Simulation summary

compound, space group, theory, remark, result, measured
alpha-lithium orthoborate, -, PBE0, -, unit cell dimension a 3.252 angstrom; unit-cell edge length b 9.129 angstrom; unit-cell parameter c 8.287 angstrom; crystallographic angle β 101.28 deg, -
Tl4Nb2S11, "P-1, no. 2", HSE06, -, formation energy -0.63 eV per atom, -
gamma-tungsten oxide (W18O49), -, "HSE06, corrected for spin-orbit coupling", -, formation energy -2.08 eV per atom, formation enthalpy = -13800 kJ/mol (monoclinic)
β-Bi2Mo2O9, -, r²SCANh, -, calculated Eg^dir 3.80 eV, "optical gap = 2.7 eV (direct transition assumed, diffuse reflectance Tauc plot)"
hexagonal gallium(II) sulfide, -, PBE0, -, Debye temperature (ΘD) 206 K, Debye temperature = 215 K (hexagonal)
ZrCl4 (zirconium(IV) chloride), "P2/c, no. 13", PBE0, -, average volume per atom 35.1 Å³/atom, volume = 27.82 Å³/atom (diffraction)
NaB3O5 (sodium triborate), "P2_1/c, no. 14", r²SCAN+rVV10, -, average volume per atom 10.8 Å³/atom, volume = 11.12 Å³/atom (diffraction)
NiO (nickel monoxide), "Fm-3m, no. 225", r²SCAN0, -, Debye temperature (ΘD) 664 K, "Debye temperature = 595 K (NaCl-type, T -> 0 K)"
MgBr2 (magnesium bromide), "P-3m1, no. 164", r²SCAN0, -, unit cell dimension a 3.845 angstrom; unit-cell parameter c 6.522 angstrom, a = 3.815 Å (CdI2 type)
FeV2O4, Fd-3m, r²SCAN+D3, D3 may have made this false, average volume per atom 10.4 Å³/atom, volume = 10.79 Å³/atom (diffraction)
zinc-blende gallium(III) arsenide, "F-43m, no. 216", MS2, -, effective isotropic shear modulus μ 47.2 GPa; tensile modulus (isotropic) 116 GPa; Poisson's ratio of a randomly oriented polycrystal 0.226; elastic stiffness constant C11 114 GPa; elastic stiffness constant C12 48.8 GPa; elastic stiffness constant C13 48.8 GPa, "shear modulus = 47 GPa (polycrystal, 298 K), Young's modulus = 120.4 GPa (zincblende, isotropic polycrystal average), Poisson's ratio = 0.24, C11 = 118 GPa (zincblende), C12 = 54 GPa (zincblende, 298 K)"
tetragonal lanthanum oxychloride, "P4/nmm, no. 129", PBE, -, formation energy -3.17 eV per atom, "formation enthalpy = -1028 kJ/mol (powder, 298 K, oxide melt drop solution calorimetry)"